tetragonal GeO2
functional: r2SCAN, Reuss's bound at 300 K
bulk modulus: 231 GPa
lab value: bulk modulus = 258.85 GPa (rutile, 293 K, adiabatic, Hill average of single-crystal constants, ultrasonic pulse)

ScSI [Pmmn], on the r2SCAN+rVV10 structure
functional: LC-ωPBE
calculated VBM–CBM gap: 7.30 eV

rock-salt CaSe [Fm-3m]
functional: HSE06 hybrid DFT
εs: 11.0
lab value: static permittivity = 7.8

fluorite CdF2 [Fm-3m]
functional: OFR2
polycrystalline shear modulus G: 32.8 GPa
polycrystalline elastic modulus E: 89.6 GPa
Poisson coefficient ν in the isotropic approximation: 0.367
elastic constant C11: 186 GPa
elastic constant C12: 74.8 GPa
elastic constant C13: 74.8 GPa
lab value: shear modulus = 33 GPa, Poisson's ratio = 0.358 (fluorite, 295 K, Hill average of single-crystal constants, ultrasonic pulse), C11 = 184 GPa (cubic), C12 = 66.74 GPa